Co6BSiGe in #174; r²SCAN (remark: doubtful); ΔHf: -0.14 eV/atom
tungsten platinum silicide WPt2Si3 in #26; DFT-LDA (remark: doubtful: it includes the strain energy of another functional's geometry); ΔHf: -0.60 eV/atom
CdHg4SeS3Te in #21; r²SCAN; ΔHf: -0.32 eV/atom
ScCuSSe in #12; DFT-LDA (remark: doubtful: it includes the strain energy of another functional's geometry); ΔHf: -1.29 eV/atom
cobalt rhenium oxide CoRe2O8 in #164; DFT-LDA (remark: doubtful: it includes the strain energy of another functional's geometry); ΔHf: -1.72 eV/atom
Pb4SnSe5 in C2/m; DFT-LDA (remark: doubtful: it includes the strain energy of another functional's geometry); ΔHf: -0.51 eV/atom
Ta3TiV6W2 intermetallic in #160; r²SCAN; ΔHf: -0.11 eV/atom
InAlS2Se in #36; rev-vdW-DF2; ΔHf: -0.85 eV/atom
silver aluminum indium selenide Ag4AlIn3Se8 in #5; PET-OMat-S (machine-learned potential); ΔHf: -0.47 eV/atom
Ba2La6Te3S5 in Imm2; GGA-PBEsol; ΔHf: -1.86 eV/atom
PdAuAgIn intermetallic in #119; SG4; ΔHf: -0.28 eV/atom
strontium magnesium zinc silicide SrMgZn2Si2 in #164; MACE-MPA-0 (machine-learned potential); ΔHf: -0.26 eV/atom
Ti3Cu2Al4 intermetallic in #12; DFT-LDA (remark: doubtful: it includes the strain energy of another functional's geometry); ΔHf: -0.35 eV/atom
bismuth sulfide in #159; MACE-MPA-0 (machine-learned potential); ΔHf: -0.28 eV/atom; vs measured: Bi2S3 (Pnma): formation enthalpy -143.1 kJ/mol (298 K, tabulated standard enthalpy of formation)
tantalum molybdenum tungsten boride TaMo3W4B4 in #38; BEEF-vdW (remark: doubtful: it includes the strain energy of another functional's geometry); ΔHf: -0.34 eV/atom
magnesium lanthanum nitride MgLa2N2 in #139; HSE (remark: doubtful: it includes the strain energy of another functional's geometry); ΔHf: -1.04 eV/atom
La3ZnCd2Ga9 in F222; GGA-PBEsol (remark: doubtful: it relaxed to a cell whose proportions differ from the given one's by over 8%); ΔHf: -0.51 eV/atom
Zr5TiO8 in Cmmm; r²SCAN; ΔHf: -3.06 eV/atom
ScTiIrNi intermetallic in #216; rev-vdW-DF2 (remark: doubtful: it includes the strain energy of another functional's geometry); ΔHf: -0.71 eV/atom
MgZnSiO4 in #10; r²SCAN; ΔHf: -2.54 eV/atom
PtCoNiCu3 intermetallic in #8; MACE-MPA-0 (machine-learned potential); ΔHf: 0.01 eV/atom
BaRhPdSb2 in P4/nmm; r²SCAN; ΔHf: -0.84 eV/atom
hafnium zirconium titanium oxide HfZr2TiO8 in #44; GGA-PBEsol; ΔHf: -3.42 eV/atom
indium aluminum antimonide In2AlSb3 in #59; DFT-LDA (remark: doubtful: it includes the strain energy of another functional's geometry); ΔHf: 0.01 eV/atom
magnesium lead sulfide MgPb2S3 in #164; r²SCAN; ΔHf: -0.96 eV/atom
Ba3Sr3Mg3ZnHg2N3 in #47; BEEF-vdW; ΔHf: -0.39 eV/atom
Sr2SnSb2 in P4/mbm; HSE (remark: doubtful: it includes the strain energy of another functional's geometry); ΔHf: -0.76 eV/atom
Nb8Ir intermetallic in #139; HSE (remark: doubtful: it includes the strain energy of another functional's geometry); ΔHf: -0.23 eV/atom
barium nickel germanide BaNiGe2 in #166; PET-OMat-S (machine-learned potential); ΔHf: -0.47 eV/atom
magnesium mercury sulfide MgHg2S3 in #8; HSE; ΔHf: -0.65 eV/atom
LiCuAg3Zn4 in Imm2; SevenNet-0 (machine-learned potential); ΔHf: -0.10 eV/atom
In3Se in R-3m; vdW-DF3-opt1 (remark: doubtful: it includes the strain energy of another functional's geometry); ΔHf: -0.21 eV/atom